PBEsol gives Ti5MoIr6 [No. 6] (+1.5% biaxial strain in (010), no Poisson relaxation) an electronic DOS in a window of about ±0.4 eV centered on the Fermi energy of 0.730 states/eV per atom, a strain energy of 10.66 meV atom⁻¹ and an average of the two in-plane principal stresses (tension taken as positive) of 7.456 GPa.
rigid-ion Morse (force field) predicts that Sc2O3 [R3m] (-1.2% uniaxial strain along [11-20]) has an average volume per atom of 13 A^3/atom. As measured, unstrained Sc2O3 (Ia-3) has a volume of 11.89 Å³/atom (296 K, diffraction).
GFN1-xTB (tight binding) gives wurtzite GaP [P63mc] an average volume per atom of 23 A^3/atom. When GaP (F-43m) is measured, the volume is 20.24 Å³/atom (diffraction).
AM05 predicts that Cd4SeTe3 [R3m] has an average volume per atom of 33 A^3/atom.
PBEsol gives Bi2AsTe3 [P-3m1] a heat of formation of 0.0 eV atom⁻¹.
PBE+D3(BJ) predicts that BiSb3Se2Te4 [No. 8] (+0.75% [010] uniaxial strain) has a longest Sb–neighbour distance in the first coordination sphere of 3.125 Å and a mean transverse normal strain of -0.247 %.
PBE+D3(BJ) predicts that CuSnO2 [No. 99] (biaxially strained by -2.4% in the (001) plane) (remark: doubtful) has a unit-cell edge length c of 4.409 Å, a D_calc of 5.774 g cm⁻³ and an out-of-plane strain normal to (001) of 3.961 %.
MS2 predicts that CaLa3In4 [No. 107] has an electronic density of states at the Fermi level N(E_F) of 0.921 states/eV per atom.
r2SCAN gives 3C-SiC [F-43m] a heat of formation of -0.4 eV atom⁻¹. In experiments on SiC (F-43m), the formation enthalpy is -65.3 kJ/mol (β, cubic, 298 K).
PBEsol gives AlGa2P3 [No. 156] a C33 of 171.4 GPa, a C44 of 44.40 GPa, a Hill-averaged Poisson ratio of 0.253, a calculated Vickers hardness (empirical relation) of 7.604 GPa, a polycrystalline longitudinal elastic wave velocity v_l of 6.555 km/s and a transverse sound velocity v_t of the polycrystalline aggregate of 3.767 km/s.
r2SCAN predicts that sphalerite zinc telluride has a computed E_gap of 1.8 eV. Experiment gives it a band gap of 2.26 eV (cubic, 300 K).
PBEsol gives Hf3MoC4 [No. 166] an a of 3.204 Å, a unit-cell edge length c of 31.36 Å, a D_calc of 12.14 g cm⁻³, a mean nearest-neighbour distance of 2.255 Å, a minimum first-shell distance around Hf of 2.283 Å and a longest Hf–neighbour distance in the first coordination sphere of 2.287 Å.
PBE predicts that Na6Cl5Br [Cmmm] (-1.5% biaxial strain in the (010) plane, other dimensions held) has an electron band mass of 0.38 mₑ.
r²SCAN+rVV10 gives CoPt [No. 221] an average volume per atom of 14 A^3/atom. As measured, CoPt (P4/mmm) has a volume of 13.34 Å³/atom (diffraction).
PBEsol gives Y2ScInN4 [R3m] a C13 of 95.32 GPa, a C33 of 339.9 GPa, a C44 of 95.85 GPa, a Hill-averaged Poisson ratio of 0.250, a polycrystalline longitudinal elastic wave velocity v_l of 7.207 km/s and a transverse sound velocity v_t of the polycrystalline aggregate of 4.161 km/s.
PBEsol gives HfGe3Si2N8 [No. 5] (remark: doubtful) a harmonic average of the effective mass of holes over crystal directions of 1.562 mₑ.
LDA predicts that RuNbO4 [No. 65] has an electronic DOS in a window of about ±0.2 eV centered on the Fermi energy of 0.693 states/eV per atom and a maximum local spin moment of 0.000 Bohr magnetons.
PBE+U predicts that BeVCrO4 [No. 14] has an average volume per atom of 10 A^3/atom.
PBE predicts that Ti3Mo5CN7 [Cm] (+1.2% biaxial strain in the (010) plane) has an a of 10.05 Å, a lattice constant b of 5.696 Å, a unit-cell edge length c of 5.686 Å, a D_calc of 7.484 g cm⁻³, a mean nearest-neighbour distance of 2.164 Å and a minimum first-shell distance around Ti of 2.135 Å.
revPBE+D3(BJ) gives CZTS (Cu2ZnSnS4) [No. 82] (+3% [100] uniaxial strain) a strain energy of 2.349 meV atom⁻¹ and an axial stress under uniaxial loading (tensile positive) of 1.328 GPa.
LDA predicts that IrCo3Si4 [No. 6] has a net magnetic moment μ of 0.0 Bohr magnetons per atom.
PBE+D3(BJ) predicts that antimony(III) telluride (Sb2Te3) [No. 166] (+1.5% strain along [11-20], no Poisson relaxation) has a strain energy of 1.697 meV atom⁻¹ and an axial stress under uniaxial loading (tensile positive) of 1.165 GPa.
PBEsol predicts that Sn2SbBr [No. 187] has a modulus of rigidity (Hill average) of 15.33 GPa, a Hill-averaged Young's modulus of 40.58 GPa, a C11 of 51.38 GPa, a C12 of 27.03 GPa, a C13 of 32.08 GPa and a C33 of 63.99 GPa.
PBEsol predicts that ordered Ba0.25Sr0.75F2 [No. 166] (biaxially strained by -0.5% in the (0001) plane) (remark: doubtful) has a harmonic average of the effective mass of holes over crystal directions of 2.801 mₑ.